Computed values

Au6CuSn12(10-11) slab (space group R-3, no. 148), 7.7 Å thick film by DFT-HSE06 => density of states within about 0.2 eV of the Fermi energy 0.325 states/eV per atom
NaNiO2(010) slab (space group P2_1/c, no. 14), 6.0 Å thick film by DFT-PBEsol => calculated bandgap 0.29 eV
Hf2Zr2TaS10 (space group P-3m1), neutral O interstitial, 45-atom cell, from the pure elements by r²SCAN+D3(BJ) (remark: doubtful) => energy of formation -0.74 eV
LiCaAs(001) slab (space group Pnma, no. 62), 7.8 Å thick film by MS0 => calculated smallest direct gap 1.086 eV
Ti8Cd2CuAg (space group Pmm2, no. 25) by DFT-HSE06 => density of states within about 0.4 eV of the Fermi energy 0.581 states/eV per atom
BaMnAs2O8 (space group C2/m), (100) surface, 4.0 Å film by PBEsol+SOC (remark: not the ground state) => largest on-site spin moment 1.104 μB, highest atom-resolved orbital moment m_L in absolute value 0.006 μB
ZnSeF(100) slab (space group C2, no. 5), 13.6 Å thick film by DFT-HSE06 => average nearest-neighbour interatomic distance 2.062 Å, slab thickness between the outermost nuclei 11.10 Å, shortest interatomic distance d_min 1.868 Å
MoFe2Pt3(110) slab (space group P4/mmm, no. 123), 7.6 Å thick film by DFT-PBEsol => surface energy 2.67 J/m2
CdAlInO4 (space group Imma) by TPSS (remark: doubtful: it includes the strain energy of another functional's geometry) => formation energy from the elements -1.97 eV per atom
Co2AuTe4 (space group I4_1/amd, no. 141), O_i×, 28 atoms/cell by EV93 => density of states within about 0.4 eV of the Fermi energy 0.408 states/eV per atom
VPt (space group P4/mmm) by DFT-PBEsol => average volume per atom 13.8 Å³ per atom [expt.: volume 14.08 Å³/atom (diffraction)]
Ti2SiAsTe2, V_Si× in a sheet, 24 atoms/cell by DFT-r2SCAN => geometric thickness (center to center of the outermost atoms) 6.631 Å, mean radial displacement of the defect's first coordination shell (positive outward) 0.006 Å, largest displacement magnitude among host-lattice atoms 0.102 Å